Task: estimate the GGA-PBEsol result for Sc2GaAlO6 (space group Cm) (-1% uniaxial strain along [100]).
Answer: a-axis length 11.58 Å, lattice parameter b 3.115 Å, unit-cell parameter c 5.837 Å, density 4.473 g/cc, average nearest-neighbor distance 1.909 Å and shortest O–neighbor distance in the first coordination shell 1.785 Å

Q: What does GGA-PBE give for Cd$_2$MgSTe$_2$ (space group Imm2, #44)?
A: The a-axis length is 4.489 Å, the lattice parameter b is 4.513 Å, the unit-cell parameter c is 18.72 Å, the density is 4.697 g/cc, the average nearest-neighbor distance is 2.692 Å and the shortest Mg–neighbor distance in the first coordination shell is 2.527 Å.

Task: estimate the GGA-PBEsol result for KCrAs2O7 (space group C2) (-4.5% biaxial strain in the (001) plane) (remark: doubtful: the cells may differ in a second way, such as a distortion that only some of them made, so their differences needn't come from the stated change).
Answer: a-axis length 7.398 Å, unit-cell parameter c 8.087 Å, density 3.111 g/cc, average nearest-neighbor distance 1.816 Å, shortest O–neighbor distance in the first coordination shell 1.694 Å and longest O bond length in the first coordination shell 1.783 Å

Q: What does GGA-PBEsol give for KCaCO3F (space group P-6m2)?
A: The a-axis length is 5.077 Å, the unit-cell parameter c is 4.443 Å, the density is 2.648 g/cc, the average nearest-neighbor distance is 1.768 Å, the shortest O–neighbor distance in the first coordination shell is 1.293 Å and the longest O bond length in the first coordination shell is 1.293 Å.
In experiments on it, a = 5.097, c = 4.455 Å (293 K, diffraction).

Task: estimate the GGA-PBE result for TaVHf$_2$Si$_4$ (space group Pmmm, #47).
Answer: a-axis length 3.678 Å, lattice parameter b 4.602 Å, unit-cell parameter c 7.563 Å, density 9.096 g/cc and average nearest-neighbor distance 2.602 Å

Task: estimate the GGA-PBE result for AlAgSSe (space group R3m, #160).
Answer: a-axis length 4.086 Å, unit-cell parameter c 20.04 Å, density 4.229 g/cc, average nearest-neighbor distance 2.338 Å, shortest S–neighbor distance in the first coordination shell 2.162 Å and longest S bond length in the first coordination shell 2.162 Å

Q: What does r2SCAN meta-GGA give for Ga$_4$P$_3$As (space group Amm2, #38) (at 1.5 GPa)?
A: The a-axis length is 3.870 Å, the lattice parameter b is 7.740 Å, the unit-cell parameter c is 10.95 Å, the density is 4.525 g/cc and the average nearest-neighbor distance is 2.357 Å.

Task: estimate the GGA-PBEsol result for CuInSe2 (space group R3m).
Answer: a-axis length 4.075 Å, unit-cell parameter c 20.00 Å, density 5.825 g/cc, average nearest-neighbor distance 2.448 Å, shortest Cu–neighbor distance in the first coordination shell 2.386 Å and longest Cu bond length in the first coordination shell 2.484 Å
Experimentally, CuInSe2 (chalcopyrite, I-42d) has a density of 5.77 g/cm³.

Task: estimate the GGA-PBEsol result for WMo$_2$O$_9$ (space group P-3m1, #164) (at 7.5 GPa).
Answer: a-axis length 5.309 Å, unit-cell parameter c 6.501 Å, density 5.438 g/cc, average nearest-neighbor distance 1.875 Å, shortest W–neighbor distance in the first coordination shell 1.882 Å and longest W bond length in the first coordination shell 1.882 Å

Q: What does r2SCAN meta-GGA give for Sn$_2$C$_3$Si$_3$ (space group Cm, #8) (+2.25% uniaxial deformation along [001])?
A: The a-axis length is 11.36 Å, the lattice parameter b is 3.448 Å, the unit-cell parameter c is 6.379 Å, the density is 4.789 g/cc, the average nearest-neighbor distance is 1.917 Å and the shortest C–neighbor distance in the first coordination shell is 1.537 Å.

Task: estimate the GGA-PBEsol result for PbGeC$_2$ (space group P-4m2, #115) (-1% uniaxial deformation along [110]).
Answer: a-axis length 3.438 Å, unit-cell parameter c 4.987 Å, density 8.562 g/cc, average nearest-neighbor distance 2.072 Å, shortest Pb–neighbor distance in the first coordination shell 2.243 Å and longest Pb bond length in the first coordination shell 2.243 Å

Task: estimate the r2SCAN meta-GGA result for AlGa$_2$Sb$_3$ (space group Pm, #6).
Answer: a-axis length 7.528 Å, lattice parameter b 4.354 Å, unit-cell parameter c 10.65 Å, density 5.059 g/cc, average nearest-neighbor distance 2.660 Å and β (conventional cell) 90.05 deg

Task: estimate the GGA-PBEsol result for Al$_2$GaB$_2$N$_5$ (space group R3m, #160) (0% unlike-species pairs, R3m ordering).
Answer: a-axis length 2.916 Å, unit-cell parameter c 35.89 Å, density 4.058 g/cc and average nearest-neighbor distance 1.692 Å

Q: What does rev-vdW-DF2 give for NbReTe$_4$ (space group P-6m2, #187) (at 4 GPa)?
A: The a-axis length is 3.569 Å, the unit-cell parameter c is 13.01 Å, the density is 9.135 g/cc and the average nearest-neighbor distance is 2.732 Å.

Task: estimate the DFT-LDA result for Mg3S2Se (space group P-3m1) (+2% biaxial strain in the (11-20) plane).
Answer: a-axis length 3.738 Å, unit-cell parameter c 9.226 Å, density 3.264 g/cc, average nearest-neighbor distance 2.611 Å, shortest Se–neighbor distance in the first coordination shell 2.675 Å and longest Se bond length in the first coordination shell 2.704 Å

Task: estimate the GGA-PBE result for Cd$_2$Mg$_2$Se$_3$Te (space group P3m1, #156).
Answer: a-axis length 4.405 Å, unit-cell parameter c 14.31 Å, density 4.405 g/cc and average nearest-neighbor distance 2.651 Å

Task: estimate the PBE+U result for Mn$_4$LuSrO$_7$ (space group Cc, #9).
Answer: a-axis length 6.166 Å, lattice parameter b 11.19 Å, unit-cell parameter c 10.33 Å and β (conventional cell) 90.40 deg

Q: What does GGA-PBE give for MoV$_2$TaCN$_3$ (space group P3m1, #156) (biaxial ε$_∥$ = -2.4%, (0001) plane)?
A: The a-axis length is 2.781 Å, the unit-cell parameter c is 11.20 Å, the density is 9.581 g/cc, the average nearest-neighbor distance is 2.095 Å, the shortest Mo–neighbor distance in the first coordination shell is 2.151 Å and the longest Mo bond length in the first coordination shell is 2.184 Å.

Q: What does GGA-PBE give for NiPdSi$_2$ (space group P2$_1$/m, #11) (biaxial ε$_∥$ = +1.5%, (001) plane)?
A: The a-axis length is 5.500 Å, the lattice parameter b is 3.465 Å, the unit-cell parameter c is 5.828 Å, the density is 6.616 g/cc, the average nearest-neighbor distance is 2.355 Å and the shortest Pd–neighbor distance in the first coordination shell is 2.453 Å.

Q: What does GGA-PBE give for SnSi3Ge4 (space group Amm2)?
A: The a-axis length is 4.066 Å, the lattice parameter b is 8.152 Å, the unit-cell parameter c is 11.53 Å, the density is 4.288 g/cc, the average nearest-neighbor distance is 2.457 Å and the shortest Sn–neighbor distance in the first coordination shell is 2.585 Å.

Task: estimate the GGA-PBEsol result for Hf$_2$SrBaO$_6$ (space group P4/mmm, #123) (biaxial ε$_∥$ = -0.8%, (110) plane).
Answer: a-axis length 5.823 Å, unit-cell parameter c 4.091 Å, density 8.117 g/cc, average nearest-neighbor distance 2.201 Å, shortest O–neighbor distance in the first coordination shell 2.045 Å and longest O bond length in the first coordination shell 2.080 Å

Q: What does GGA-PBEsol give for MgSi2 (space group R-3m) (-0.8% uniaxial strain along [0001])?
A: The a-axis length is 3.722 Å, the unit-cell parameter c is 14.15 Å, the density is 2.361 g/cc, the average nearest-neighbor distance is 2.532 Å, the shortest Si–neighbor distance in the first coordination shell is 2.381 Å and the longest Si bond length in the first coordination shell is 2.381 Å.

Task: estimate the PBE+U result for SrEu$_2$Cl$_6$ (space group P4$_2$/mnm, #136).
Answer: a-axis length 6.761 Å and unit-cell parameter c 13.46 Å

Q: What does GGA-PBEsol give for CrPbO4 (space group Cmmm)?
A: The a-axis length is 6.676 Å, the lattice parameter b is 6.721 Å, the unit-cell parameter c is 3.134 Å, the density is 7.632 g/cc, the average nearest-neighbor distance is 1.948 Å and the shortest Pb–neighbor distance in the first coordination shell is 2.136 Å.
Experimentally, CrPbO4 (crocoite, P21/c) has a density of 6.1 g/cm³.